Calculated properties

Task: estimate the DFT (LDA) result for KBiS2 (space group R-3m).
Answer: atomic volume 25.5 Å³ per atom
Experimentally, it has a volume of 27.18 Å³/atom (293 K, diffraction).

Q: What does DFT-PBEsol give for tantalum tungsten carbide (Ta3WC2) (space group P3m1, No. 156)?
A: The lowest optical phonon frequency at Γ (imaginary shown as negative) is 73.60 cm⁻¹, the phonon-limited basal-plane resistivity at 300 K is 16.66 μΩ-cm, the phonon-induced electrical resistivity in the c direction at 300 K is 13.88 μΩ-cm, the λep is 0.308 and the electron mean free path (EMFP) at 300 K is 10.71 nm.

Task: estimate the DFT-PBEsol result for TaNi2Ga (space group Fm-3m) (remark: without LO-TO splitting).
Answer: top zone-centre optical mode 198 cm⁻¹

Q: What does PET-OMat-S (machine-learned potential) give for wurtzite ZnS (space group P63mc) (+1% biaxial strain in the (0001) plane)?
A: The strain-induced change in total energy is 1.895 meV per atom and the average of the two in-plane principal stresses (tension taken as positive) is 1.471 GPa.

Task: estimate the rSCAN result for yttrium gallium nitride (YGaN2) (space group P3m1, No. 156) (remark: doubtful: it includes the strain energy of another functional's geometry).
Answer: formation energy from the elements -0.99 eV per atom

Task: estimate the optB86b-vdW result for intermetallic YGa2 (space group P6/mmm, No. 191) (-0.75% biaxial strain parallel to (11-20)).
Answer: average Fermi velocity 6.339 10⁵ m/s

Q: What does MACE-MPA-0 (machine-learned potential) give for Nb2CIn MAX phase (space group P63/mmc)?
A: The atomic volume is 16.3 Å³ per atom.

Q: What does DFT-PBEsol give for vacancy-ordered double perovskite Rb2SnCl6 (space group Fm-3m) (remark: without LO-TO splitting)?
A: The top zone-centre optical mode is 302 cm⁻¹.
As measured, Rb2SnCl6 (Fm-3m) has a highest zone-centre phonon of 318 cm⁻¹ (at room temperature, by Raman spectroscopy, on small crystals).

Task: estimate the DFT (LDA) result for calcium rhodium phosphide (CaRh2P2) (space group I4/mmm, No. 139).
Answer: atomic volume 15.0 Å³ per atom

Task: estimate the optB88-vdW result for delafossite CuRhO2 (space group R-3m, No. 166) (+1.6% biaxial strain parallel to (0001)).
Answer: calculated E_gap 0.63 eV
When CuRhO2 (R-3m) is measured, the optical gap is 1.9 eV (roughly, at an unstated temperature, by diffuse reflectance, on a powder).

Task: estimate the DFT-HSE06 result for zinc-blende InP (space group F-43m).
Answer: calculated minimum direct band gap 1.323 eV
When it is measured, the band gap is 1.42 eV (zincblende, direct).

Task: estimate the DFT-PBEsol result for layered LiRhO2 (under uniaxial strain of -0.8% in the [11-20] direction).
Answer: c-axis length 13.94 Å, ρ 6.319 g/cc, mean nearest-neighbour distance 2.077 Å, distance from rhodium to the closest atom in its first coordination shell 2.052 Å, first-shell Rh bond distance (max.) 2.054 Å and avg. transverse strain εT 0.281 %
Experimentally, unstrained LiRhO2 (R-3m) has a = 3.018, c = 14.2 Å (powder).

Task: estimate the DFT-PBEsol result for rhombohedral elemental bismuth (remark: without LO-TO splitting).
Answer: top zone-centre optical mode 98 cm⁻¹
As measured, it has a highest zone-centre phonon of 90 cm⁻¹ (rhombohedral, single crystal, 300 K, Raman scattering).

Q: What does B3LYP give for zinc-blende SiGe (space group F-43m) (-0.8% biaxial strain in the (001) plane)?
A: The calculated E_gap is 1.71 eV.
As measured, Si0.5Ge0.5 (alloy, amorphous) has an optical gap of 1.45 eV (film, hydrogenated a-Si,Ge:H, about 50 at.% Ge, glow discharge, Tauc plot).

Q: What does PET-OMAD-S (machine-learned potential) give for AlB2-type MgB2 (space group P6/mmm)?
A: The bulk modulus is 153 GPa.
Measurements on it find a bulk modulus of 142.5 GPa (ceramic, resonant ultrasound spectroscopy).

Q: What does DFT-PBEsol give for GaBP2 (space group P-4m2, No. 115) (remark: doubtful: the gap is so narrow that the bands may be inverted)?
A: The electron effective mass is 0.25 m_e.

Task: estimate the DFT (LDA) result for L21 TiRu2Al.
Answer: formation energy from the elements -0.75 eV per atom

Task: estimate the DFT-PBEsol result for In2GaAs2Sb (space group I-4m2, No. 119) (remark: without LO-TO splitting).
Answer: top zone-centre optical mode 229 cm⁻¹

Task: estimate the GLLB-SC result for zinc(II) sulfate (space group I-4, No. 82).
Answer: calculated minimum direct band gap 8.644 eV

Q: What does PET-OMAD-S (machine-learned potential) give for B1 columbium carbide?
A: The formation energy from the elements is -0.63 eV per atom.
As measured, it has a formation enthalpy of -141.4 kJ/mol (cubic, 298 K).

Task: estimate the DFT-PBE result for vanadium tantalum boride (VTaB2) (space group P-6m2, No. 187).
Answer: atomic volume 13.5 Å³ per atom

Q: What does DFT-r2SCAN give for cobalt nickel silicide (CoNiSi4) (space group R-3m, No. 166)?
A: The lattice parameter a is 3.768 Å, the c-axis length is 18.49 Å, the ρ is 5.038 g/cc and the mean nearest-neighbour distance is 2.290 Å.

Task: estimate the DFT-r2SCAN result for tantalum hafnium carbide (Ta3HfC4) (space group I4/mmm, No. 139).
Answer: atomic volume 11.4 Å³ per atom

Q: What does PET-OMat-S (machine-learned potential) give for B2PSb (space group P-4m2, No. 115) (P = 6 GPa)?
A: The isotropic average of the lattice thermal conductivity tensor at 300 K is 234.8 W/(m·K), the 300 K lattice thermal conductivity (LTC) transverse to the c axis is 260.9 W/(m·K), the κph ∥ c at 300 K is 182.6 W/(m·K) and the κl,avg (300 K, no isotope scattering) is 305.9 W/(m·K).

Task: estimate the DFT-PBEsol result for TiTa2N3 (space group P-6m2).
Answer: electronic density of states near the Fermi level (within about 0.2 eV) 0.433 states/eV per atom, intraband plasma frequency ωp (isotropic average) 3.198 eV, intraband plasma frequency ωp (E ∥ ab) 3.731 eV, c-axis Drude plasma frequency 1.689 eV, direction-averaged ρλ 16.99 10⁻¹⁶ Ω m² and product of resistivity and electron mean free path in the ab plane 12.05 10⁻¹⁶ Ω m²

Task: estimate the DFT-r2SCAN result for alpha-GeTe (space group R3m) (-2% biaxial strain in the (0001) plane).
Answer: lattice parameter a 4.103 Å, c-axis length 11.32 Å, ρ 6.042 g/cc, mean nearest-neighbour distance 2.786 Å, distance from tellurium to the closest atom in its first coordination shell 2.786 Å and first-shell Te bond distance (max.) 3.307 Å
When unstrained GeTe (R3m) is measured, the density is 6.14 g/cm³. When unstrained GeTe (rhombohedral, R3m) is measured, a = 4.156, c = 10.663 Å.

Task: estimate the DFT-PBEsol result for cubic dimagnesium germanide.
Answer: atomic volume 21.4 Å³ per atom

Q: What does mBJ give for α-aluminum trihydride (+1.5% (0001) biaxial strain, out-of-plane dimension fixed)?
A: The calculated E_gap is 4.01 eV.
Experimentally, unstrained AlH3 (R-3c) has an optical gap of 3.72 eV (powder, UV-vis diffuse reflectance absorption edge).

Q: What does DFT-r2SCAN give for W5Mo3 (space group R32)?
A: The C33 is 416.1 GPa, the C44 is 167.7 GPa, the Poisson's ratio (Hill) is 0.314, the longitudinal acoustic velocity (polycrystalline average) is 5.457 km/s, the transverse elastic wave velocity in the polycrystal is 2.842 km/s and the Debye temperature from elastic constants is 375.4 K.

Q: What does PET-MAD-S 1.6 (machine-learned potential) give for K2MgI4 (space group I4/mmm)?
A: The C44 is 4.70 GPa, the Poisson's ratio (Hill) is 0.295, the longitudinal acoustic velocity (polycrystalline average) is 2.602 km/s, the transverse elastic wave velocity in the polycrystal is 1.402 km/s and the Debye temperature from elastic constants is 134.0 K.

Q: What does DFT-PBEsol give for delafossite copper scandium oxide (space group R-3m, No. 166)?
A: The calculated E_gap is 2.21 eV.
Measurements on it find an optical gap of 3.88 eV (3-layer polytype, powder, UV-vis absorption spectra).

Q: What does DFT-r2SCAN give for rock-salt zinc telluride?
A: The electronic density of states near the Fermi level (within about 0.4 eV) is 0.427 states/eV per atom and the energy relative to wurtzite is 341.0 meV per atom.